DFT results

At the revPBE+D3 level, silver orthovanadate in C2/c, no. 15 shows a length of lattice vector a of 9.812 Å, a b-axis length of 5.053 Å, a lattice parameter c of 10.211 Å and a lattice parameter β of 114.99 °. Experimentally, it has a = 10.176, b = 4.978, c = 10.214 Å (single crystal, 100 K, single-crystal X-ray diffraction, on the paper's own axes).
At the vdW-DF3-opt2 level, B2 TiOs shows a length of lattice vector a of 3.075 Å. When it is measured, a = 3.081 Å (B2).
At the B3LYP level, Ti2Ag in I4/mmm, no. 139 shows a length of lattice vector a of 2.967 Å and a lattice parameter c of 12.026 Å. In experiments on it, a = 2.96, c = 11.85 Å (MoSi2 type (C11b), converted to the accepted unit cell).
At the PBEsol level, yttrium gallium garnet (Y3Ga5O12) shows a length of lattice vector a of 12.272 Å. Measurements on it find a = 12.27 Å (garnet).
At the PBE level, CsCl-type HfRu shows a length of lattice vector a of 3.245 Å. As measured, HfRu (Pm-3m) has a = 3.225 Å (diffraction).
According to PBEsol, trigonal LN has a length of lattice vector a of 5.134 Å and a lattice parameter c of 13.825 Å. Experiment gives LiNbO3 (R3c) a = 5.147, c = 13.856 Å (trigonal R3c, 298 K).
At the r²SCAN0 level, B2 YAu shows a length of lattice vector a of 3.581 Å. In the lab, it shows a = 3.559 Å (CsCl type, 298 K).
At the r²SCANh level, Ba2ZnWO6 in Fm-3m shows a length of lattice vector a of 8.109 Å. When it is measured, a = 8.118 Å (diffraction).
According to r²SCAN, wurtzite copper(I) hydride has a length of lattice vector a of 2.830 Å and a lattice parameter c of 4.539 Å. Measurements on it find a = 2.89, c = 4.61 Å (wurtzite, X-ray and neutron diffraction).
According to PBE+D3, Li3Al2 in R-3m has a length of lattice vector a of 4.364 Å and a lattice parameter c of 13.699 Å. In the lab, it shows a = 4.482, c = 14.18 Å (powder X-ray diffraction).
According to HSE06+D3, 2-MnP4 in P-1 has a length of lattice vector a of 5.011 Å, a b-axis length of 5.707 Å, a lattice parameter c of 5.757 Å, a unit-cell parameter α of 107.50 °, a lattice parameter β of 115.97 ° and a lattice angle γ of 93.92 °. In experiments on MnP4 (P-1), a = 5.861, b = 5.104, c = 5.836 Å (diffraction, on the paper's own axes).
At the B3LYP level, Eu3Sb4S9 in Pnma (remark: it relaxed far from the starting structure) shows a length of lattice vector a of 17.174 Å, a b-axis length of 4.035 Å and a lattice parameter c of 25.114 Å. Measurements on Eu3Sb4S9 (Pnma) find a = 16.495, b = 4.031, c = 23.843 Å (diffraction, on the paper's own axes).
According to r²SCAN+rVV10, Ni2NbSn in Fm-3m has a length of lattice vector a of 6.130 Å. In the lab, Ni2NbSn (Fm-3m) shows a = 6.156 Å (diffraction).
At the HSE06+D3 level, monoclinic bismuth iron molybdate (remark: D3 may have made this false) shows a length of lattice vector a of 16.778 Å, a b-axis length of 11.533 Å, a lattice parameter c of 5.229 Å and a lattice parameter β of 107.40 °.
At the SCAN level, hafnium tin carbide MAX phase shows a length of lattice vector a of 3.322 Å and a lattice parameter c of 14.263 Å. Experimentally, it has a = 3.32, c = 14.38 Å (MAX phase).
According to B3LYP, orthorhombic osmium diboride has a length of lattice vector a of 2.893 Å, a b-axis length of 4.707 Å and a lattice parameter c of 4.106 Å. As measured, OsB2 (Pmmn) has a = 2.872, b = 4.684, c = 4.076 Å (diffraction, on the paper's own axes).